{"formula": "B2 AlCo", "sg": "#221", "xc": "WC", "near-Fermi-level density of states (DOS, window half-width ≈ 0.2 eV) [states/eV per atom]": 0.403}
{"formula": "rocksalt SnSe", "sg": "#225", "xc": "GGA-PBE", "shear modulus (VRH average) [GPa]": 29.89, "aggregate Young's modulus Y (VRH) [GPa]": 74.47, "elastic tensor component C11 [GPa]": 125.7, "elastic tensor component C12 [GPa]": 10.46, "elastic tensor component C44 [GPa]": 18.64, "Poisson's ratio (Hill)": 0.246, "lab value": "SnSe (Pnma): Poisson's ratio 0.37 (ultrasonic pulse echo); SnSe (α, Pnma): shear modulus 16 GPa, Young's modulus 39 GPa"}
{"formula": "SnS₂", "case": "2D sheet, both in-plane lattice constants changed by +0.75%", "xc": "PW91", "valence band maximum below the vacuum level [eV]": 6.84}
{"formula": "orthorhombic NiFeB", "sg": "#69", "case": "+1.5% uniaxial strain parallel to [001]", "xc": "GGA-PBEsol", "average volume per atom [Å³ per atom]": 8.6}
{"formula": "VHfS₄", "case": "2D sheet, uniaxially strained in-plane by +0.8%, normal to a shortest lattice vector", "xc": "GGA-PBE", "near-Fermi-level density of states (DOS, window half-width ≈ 0.2 eV) [states/eV per atom]": 0.459, "spin polarisation in the vicinity of the Fermi level [%]": 94.71, "maximum spin magnetic moment on a single atom [μB]": 1.063, "total energy per atom referenced to zero strain [meV atom⁻¹]": 0.427, "uniaxial stress as force per unit width (positive for tension) [N/m]": 0.558}
{"formula": "tetragonal Co₂SrP₂", "sg": "#139", "xc": "GGA-PBEsol", "near-Fermi-level density of states (DOS, window half-width ≈ 0.2 eV) [states/eV per atom]": 0.747, "spin polarisation in the vicinity of the Fermi level [%]": 29.35, "maximum spin magnetic moment on a single atom [μB]": 0.313}
{"formula": "monoclinic Ag₂Te", "xc": "r2SCAN meta-GGA", "average volume per atom [Å³ per atom]": 23.0, "lab value": "volume 22.61 Å³/atom (diffraction)"}
{"formula": "tetragonal SnInCo₂", "sg": "#99", "case": "at p = 4 GPa", "xc": "GGA-PBEsol", "average volume per atom [Å³ per atom]": 15.4}
{"formula": "trigonal HfSiC₂", "sg": "#156", "case": "-1.5% biaxial strain in (112̄0), no Poisson relaxation", "xc": "optB88-vdW", "remark": "doubtful", "directionally averaged hole effective mass (harmonic mean) [mₑ]": 0.802}
{"formula": "quartz-type GaPO₄", "case": "+2% biaxial strain in (0001), no Poisson relaxation", "xc": "GGA-PBE", "average nearest-neighbor distance ⟨d_NN⟩ [Å]": 1.597, "smallest first-neighbour distance of gallium [Å]": 1.843, "distance from Ga to its farthest first-shell neighbor [Å]": 1.849}
{"formula": "tetragonal CoPtB₂", "sg": "#119", "case": "biaxial ε_∥ = +1.5%, (001) plane", "xc": "CHGNet 0.3.0 (machine-learned potential)", "total energy per atom referenced to zero strain [meV atom⁻¹]": 1.484, "average in-plane normal stress (+ tensile, − compressive) [GPa]": 1.029}
{"formula": "B4 MgO", "case": "at p = 3 GPa", "xc": "GGA-PBEsol", "remark": "without LO-TO splitting", "highest-frequency Γ mode without LO–TO splitting [cm^-1]": 553, "lab value": "MgO (rocksalt, Fm-3m) at ambient pressure: highest zone-centre phonon 396.5 cm⁻¹ (single crystal, 295 K, infrared reflectance)"}